| Compound | Symmetry | Theory | Calculated bandgap [eV] | experimental value |
|---|---|---|---|---|
| BaS2 | Cmce, No. 64 | HSEsol | 2.9 | BaS2 (C2/c): band gap 2.72 eV (nanostructure, diffuse reflectance) |
| SbTeI | P3m1, No. 156 | G0W0 with spin-orbit coupling | 0.9 | SbTeI (phase not stated): optical gap 1.28 eV (in the basal plane, light polarised E perpendicular to c) |
| Ag2BeSiO4 | I-4, No. 82 | HSE06 | 2.6 | - |
| InBH4 | Cmcm, No. 63 | HSE06 | 3.1 | - |
| MgHfN2 | I4_1/amd, No. 141 | HSE06 | 1.8 | - |
| Ba4CdScRuMoO12 | Pmmn | r2SCAN+U+rVV10 | 1.4 | - |
| PbScO(BO3) | Pnma | r2SCAN+U+rVV10 | 3.5 | - |
| FeNi4Sn4 | P6_3/mmc, No. 194 | r2SCAN | 0.0 | - |